DFT results

Nb3Mn3C (niobium manganese carbide) (Fd-3m), double counting: fixed, bands: pbesol, kelvin: 600
functional: PBEsol+DMFT at 600 K with a fixed double counting
spectral weight on magnetic ions normalised to the total at the poorer edge of the DMFT energy gap, assigned 0 if there is no gap or a broad band sets it: 0.00 %

KNaMg2Si4O10F2 (C2/m), (001) surface
functional: r²SCAN
surface energy per unit area: 0.23 J m-2

manganese orthosilicate olivine
functional: HSE06
maximum local magnetic moment: 4.26 μ_B
J_s: 0.00 T
FM stabilisation energy against the most favourable competing order: -27 meV per magnetic atom
lab value: ordered moment = 5 μB (orthorhombic, for Mn, 4.2 K)

Co(NO3)2·2H2O (P21/c)
functional: r²SCAN+U
shear modulus of elasticity: 14 GPa
Young's modulus E: 33 GPa

Re2C (P63/mmc)
functional: r²SCAN
net magnetic moment μ: 0.00 μB per atom

BaCo2Al9 intermetallic (P6/mmm)
functional: r²SCAN+DMFT at 600 K with a fixed double counting, paramagnetic
DMFT gap in the paramagnetic phase: 0.0 eV
m*/m_DFT from DMFT: 1.06
highest DMFT-calculated instantaneous local moment along the quantization axis: 1.25 μ_B
max. long-lived local moment m_z (DMFT, PM phase): 0.00 μ_B
lab value: band gap = 0 eV (hexagonal BaFe2Al9 type, metallic, no gap)

Sr2Ca2As2O (I4/mmm)
functional: r²SCAN
shear modulus of elasticity: 43 GPa
Young's modulus E: 103 GPa

MgNiGe (magnesium nickel germanide) (Pnma), (101)-oriented surface, nonmagnetic calculation
functional: r²SCAN
surface energy per unit area: 1.05 J m-2